Calculated properties

MACE-MPA-0 (machine-learned potential) run on TiMo3N4 (P2/m, monoclinic) finished: Hill shear modulus = 169.5 GPa, VRH-averaged elastic modulus E = 441.5 GPa
DFT (PBE) run on rock-salt lead monoselenide (Fm-3m, cubic) finished: Hill shear modulus = 27.96 GPa, VRH-averaged elastic modulus E = 70.36 GPa, single-crystal elastic constant C11 = 119.7 GPa, single-crystal elastic constant C12 = 12.81 GPa, single-crystal elastic constant C44 = 17.56 GPa; vs lab value: shear modulus 26.2 GPa (isotropic average of measured elastic constants), Young's modulus 64.8 GPa, C11 123.7 GPa (rock salt, 298 K), C12 19 GPa (300 K), C44 15.91 GPa (298 K)